Experiment gives BaB6 (Pm-3m) a = 4.289 Å (cubic).
Q: What does HSE06 give for BaB6 in Pm-3m?
A: The cell length a is 4.256 Å.

As measured, B4O7Sr (Pmn21) has a = 10.706, b = 4.431, c = 4.237 Å (diffraction, on the paper's own axes).
Task: estimate the RPBE result for orthorhombic B4O7Sr in Pmn2_1.
Answer: cell length a 10.936 Å, length of lattice vector b 4.512 Å and lattice constant c 4.322 Å

In the lab, Bi2O2Se (I4/mmm) shows a = 3.891, c = 12.21 Å (quoted from Boller 1973).
Task: estimate the SCAN result for Bi2O2Se in I4/mmm.
Answer: cell length a 3.889 Å and lattice constant c 12.280 Å

In experiments on LiNbO3 (R3c), a = 5.147, c = 13.856 Å (stoichiometric, hexagonal axes).
Q: What does MS2 give for ferroelectric LiNbO3 in R3c?
A: The cell length a is 5.127 Å and the lattice constant c is 13.863 Å.